Computed values

HfTiO4 (Cm) / PBEsol / formation energy -3.27 eV/atom [experiment: HfTiO4 (orthorhombic alpha-PbO2 type, disordered, Pbcn): formation enthalpy -2034 kJ/mol (powder, 298 K, oxide-melt solution calorimetry with tabulated oxide enthalpies)]